{"compound": "LiInO2", "space_group": "I41/amd", "method": "r²SCAN", "shear elastic modulus [GPa]": 61, "Young modulus [GPa]": 155}
{"compound": "Y3Zr2N4", "space_group": "No. 164", "method": "r2SCAN+D4", "shear elastic modulus [GPa]": 77, "Young modulus [GPa]": 197}
{"compound": "HfSe2I2(101) slab", "space_group": "No. 12", "method": "r²SCAN", "E_surf [J/m²]": 0.1}
{"compound": "Fe4Si", "space_group": "No. 87", "method": "r²SCAN", "atomic volume [Å3/atom]": 12}
{"compound": "beta-Au7Ga2", "experiment": "volume 16.75 Å³/atom (diffraction)", "method": "r²SCAN", "atomic volume [Å3/atom]": 17}
{"compound": "Na3Mg2SbS6", "space_group": "No. 12", "method": "HSE", "calculated energy gap [eV]": 2.1}
{"compound": "YMnO3", "space_group": "P63cm", "method": "r²SCAN", "E_f [eV/atom]": -3.0}
{"compound": "Sr7Bi16HgO48", "space_group": "No. 162", "method": "HSE", "E_f [eV/atom]": -1.2}